Calculated properties

[PBEsol+DMFT] Nb1 Se2 (#12): largest lasting moment of a d shell in the paramagnet = 0.171 μB, largest instantaneous moment of a d shell = 1.708 μB, mass enhancement of the quasiparticles = 1.125
[BLYP] SrMgAuSi2 (F222): density of states within about 0.4 eV of the Fermi level = 0.241 states/eV per atom
[PET-MAD-S 1.6 (machine-learned potential)] Al1 N1 (#160), at a pressure of 2.5 GPa: volume = 10.3 Å³ per atom [measured: Al1 N1 (P63mc) at ambient pressure: volume = 10.43 Å³/atom (diffraction)]
[DFT-PBEsol] Al1 W2 (#140): volume = 15.1 Å³ per atom
[DFT (LDA)] Al1 Na1 S2 (#115) (remark: without LO-TO splitting): top optical phonon = 497 cm⁻¹
[PET-OMAD-S (machine-learned potential)] Al1 Rh1 Ru1 Ta1 (#119): lowest optical phonon at the zone centre (negative if imaginary) = 155.8 cm⁻¹
[hybrid DFT (HSE06)] C1 N1 Nb2 (#141): volume = 10.8 Å³ per atom
[r2SCAN+rVV10] hcp Fe (#194), -0.75% (11-20) biaxial strain: calculated band gap = 0.00 eV [measured: unstrained Fe (Im-3m): band gap = 0 eV (a metal, no gap)]